Simulation summary

Compound	Symmetry	System	Theory	Result	measured
InGaP2	P3m1	(0001) biaxial strain, ε∥ = +2.4%, ε⊥ = 0	GW (G₀W₀@LDA)	calculated band gap 0.96 eV	unstrained InGaP2 (phase not stated): band gap 1.86 eV (lattice-matched to GaAs; varies with ordering)
Ge2SSe	-	sheet, uniaxially strained by +1% along a shortest lattice vector	LDA	energy relative to the unstrained cell 0.429 meV/atom; uniaxial stress, positive in tension 0.364 N/m	-
ZrOSe	P4/nmm	-	PBE	elastic constant C33 195.3 GPa; elastic constant C44 86.28 GPa; Poisson's ratio (Hill average) 0.273; longitudinal speed of sound in a polycrystal 6.032 km/s; transverse speed of sound in a polycrystal 3.373 km/s; elastic Debye temperature 450.6 K	-
α-cesium lead iodide	-	under an applied pressure of 1 GPa	PET-MAD-S 1.6+D3(BJ) (machine-learned potential)	volume 47.4 Å³ per atom	CsPbI3 (Pnma) at ambient pressure: volume 44.39 Å³/atom (293 K, diffraction)